Computed values

4H-Cu, +1% [11-20] uniaxial strain
functional: DFT-LDA
V/N: 10.9 Å3/atom
experiment: unstrained Cu (Fm-3m): volume = 11.81 Å³/atom (diffraction)

Ag5InSn2 intermetallic (space group Pmm2)
functional: SCAN
V/N: 19.7 Å3/atom

lead hafnium titanium oxide (Pb2HfTiO6) (space group Pmm2)
functional: DFT (PBE)
V/N: 13.9 Å3/atom

ordered Mg0.4Zn0.6O (space group Imm2), biaxially strained by -1% in the (001) plane
functional: DFT (PBEsol)
V/N: 11.8 Å3/atom

Li2BC2 (space group I4/mmm)
functional: DFT (PBE)
V/N: 9.8 Å3/atom

TiTa5Ru6 intermetallic (space group P2/m), biaxially strained by -2% in the (010) plane
functional: DFT (PBE)
V/N: 15.4 Å3/atom

Mg3PdNi8 intermetallic (space group P-4m2)
functional: DFT (PBEsol)
V/N: 12.4 Å3/atom

ordered Cd0.5Zn0.5Te (space group P3m1)
functional: Stillinger-Weber (force field)
V/N: 31.0 Å3/atom